DFT results

compound & symmetry & case & functional & result & measured \\
\hline
GaAlO3 & R-3 & pressurized to 3 GPa & HSE06@PBE & calculated E_gap 6.02 eV & GaAlO3 (alloy, R-3c): band gap 6.45 eV (film, XPS energy-loss onset) \\
CaCu2Ge2 & I4/mmm & - & DFT-PBE & atomic volume 17.7 A^3/atom & - \\
K2PbGeO4 & C2 & - & SevenNet-0 (machine-learned potential) & formation enthalpy -1.61 eV per atom & - \\
In3PAsBi & Pm & - & DFT-PBE & ⟨d_NN⟩ (Bi site, 4-fold coordination) 2.886 Å & - \\